DFT results

At the MACE-MPA-0 (machine-learned potential) level, a (110)-oriented Sc2RhPd surface in No. 123 (6.8 Å thick) shows a surface energy of 1.26 J/m².

According to DFT (r2SCAN), the (100) surface of ScRu2Ga2 in P4/mbm (10.6 Å film) has a work function of 4.51 eV.

At the MACE-MPA-0 (machine-learned potential) level, La4NP2Sb in Cmcm shows a formation energy of -1.44 eV per atom.

According to hybrid DFT (HSE06), BaCuSeF in No. 129 has a formation energy of -2.23 eV per atom.

At the DFT (PBEsol) level, the point defect V_Y^{0} (next to 2 Ga, 6 Rh and 6 Y) in Y6Rh5Ga in No. 12 (24-site supercell) shows a density of states within about 0.4 eV of the Fermi level of 0.608 states/eV per atom.

According to DFT (r2SCAN), dysprosium orthoarsenate (DyAsO4) in No. 141 has a volume of 13.2 Å³ per atom. When it is measured, the volume is 13.10 Å³/atom (diffraction).

At the rMS-RPBEl level, Hf substituting for V (13-fold site) in V2P in Pnma (1 in 16) shows a density of states within about 0.4 eV of the Fermi level of 0.721 states/eV per atom.

According to EAM (force field), Co3AgCu3 in No. 160 has a bulk modulus of 133 GPa.

At the DFT (PBEsol) level, a (100)-oriented TaAlB surface in No. 63 (6.6 Å thick) shows a surface energy of 3.04 J/m².

At the hybrid DFT (HSE06) level, Cl substituting for S in UOS in P4/nmm (1 in 8) shows a net spin moment of the cell of 16.87 μB and a largest spin moment on one atom of 1.752 μB.

At the MVS level, the (001) surface of InHBr in C2/m (8.9 Å film) shows an electron affinity of 2.61 eV.

According to DFT (r2SCAN), CrRu2Co in No. 123 (remark: doubtful) has a density of states within about 0.4 eV of the Fermi level of 0.985 states/eV per atom, a spin polarisation near the Fermi level of -16.54 % and a largest spin moment on one atom of 2.680 μB.

According to DFT (r2SCAN), ordered Zn0.2Cd0.8S in No. 82 has an onset of strong absorption (10 per μm) of 3.283 eV, a reflectance at 589 nm of 18.93 %, a refractive index at 589 nm of 2.525, an extinction coefficient at 589 nm of 0.182, a refractive index at 193 nm of 2.346 and an extinction coefficient at 193 nm of 1.789.

According to DFT (r2SCAN), the point defect Zn_In in In2Al2AsSb3 in No. 5 (site fraction 1/8) has a lattice constant a of 8.752 Å, a lattice constant b of 12.46 Å, a lattice constant c of 6.207 Å, a mean distance from the doped site to its 4 nearest neighbours of 2.603 Å and a change in volume per atom of -1.463 %.

According to SevenNet-0 (machine-learned potential), Sr2ScO3F in P4/nmm has an elastic constant C44 of 34.34 GPa, a Poisson's ratio (Hill average) of 0.302, a longitudinal speed of sound in a polycrystal of 5.777 km/s, a transverse speed of sound in a polycrystal of 3.077 km/s and an elastic Debye temperature of 410.1 K.

According to hybrid DFT (HSE06), P substituting for Te in Cu2ZnSnSe3Te in Cm (1 in 4) has a density of states within about 0.4 eV of the Fermi level of 0.216 states/eV per atom.

At the BEEF-vdW level, the point defect V_Zn^{0} in Ni3Zn in No. 139 (32-atom host supercell, Ni-rich regime) (remark: doubtful: it includes the strain energy of another functional's geometry) shows a formation energy of 1.45 eV.

At the HSE06@PBE level, a (010)-oriented InGa3P2As2 surface in No. 8 (10.0 Å thick) shows an ionization energy of 5.48 eV.

At the mTASK level, a (100)-oriented ordered AlP0.5As0.5 surface in No. 29 (3.4 Å thick) shows an electron affinity of 2.78 eV.

At the DFT (r2SCAN) level, PtNi12Sb3 in No. 123 shows a lattice constant a of 3.671 Å and a lattice constant c of 14.66 Å.

At the DFT (r2SCAN) level, Pt substituting for Cu in SrCu2O2 in I41/amd (1 in 12) shows a substitution energy of 1.00 eV.

According to optB88-vdW, the point defect Ru_Al^{0} in TiNb2Ru4Al in No. 166 (32 atoms per supercell, pure elements as reference) (remark: doubtful: it includes the strain energy of another functional's geometry) has a formation energy of 2.47 eV.

At the DFT (r2SCAN) level, the point defect Mn_V in vanadium(IV) oxyfluoride (VOF2) in No. 34 (site fraction 1/8) shows a theoretical widest gap near the Fermi level of 0.342 eV and a theoretical gap between filled and empty levels of 0.000 eV.

At the r2SCAN+D3(BJ) level, the point defect P_S (site 5 of 7) in Ta2W2S7Te in No. 156 (site fraction 1/21) (remark: doubtful) shows a lattice constant c of 24.98 Å.

According to DFT (r2SCAN), a (11-20)-oriented Nb2VWC3 surface in No. 160 (4.6 Å thick) has a density of states within about 0.2 eV of the Fermi level of 0.695 states/eV per atom.

According to v2-sregTM, a (10-10)-oriented delta-Pd2Al3 surface (7.3 Å thick) has a density of states within about 0.2 eV of the Fermi level of 0.343 states/eV per atom.

According to DFT (PBEsol), SrCu2Sn in No. 194 has a formation energy of -0.26 eV per atom.

At the r2SCAN-L level, a neutral Te-on-S antisite in a sheet of In3Ga3STe5 (60-atom cell, from the pure elements) (remark: doubtful: it includes the strain energy of another functional's geometry) shows a formation energy of 0.33 eV.

According to DFT (PBEsol), the point defect Ge_Sb in YScSb2 in No. 166 (site fraction 1/14) has a substitution energy of 0.86 eV.

According to DFT (PBEsol), the point defect Pd_Fe^{0} in MnFePd3Ni3 in No. 99 (32 atoms per supercell, pure elements as reference) has a formation energy of 0.64 eV.

At the DFT (r2SCAN) level, a nanosheet of CuC3NH4I shows an electron affinity of 3.48 eV.

According to PET-OMAD-S+D3(BJ) (machine-learned potential), BaGaAlS4 in No. 125 has a bulk modulus of 37 GPa.